| formula | symmetry | functional | remark | result | experiment |
|---|---|---|---|---|---|
| Mn4Nb2O9 | P-3c1 | r2SCAN+D4 | - | volume per atom 11.4 Å3/atom | volume 11.74 Å³/atom (diffraction) |
| MAX-phase Ti$_{2}$GaN | - | B3LYP | - | B$_{0}$ 165 GPa | bulk modulus 189 GPa (hexagonal, fit to compression data up to about 50 GPa) |
| B1 CdO | - | vdW-DF3-opt2 | - | TO phonon wavenumber at the Brillouin zone centre 253 1/cm | zone-centre TO phonon 270 cm⁻¹ (cubic) |
| K3Cr2P3S12 | P21/c | revPBE+D3 | it relaxed far from the starting structure | volume per atom 24.2 Å3/atom | volume 25.68 Å³/atom (diffraction) |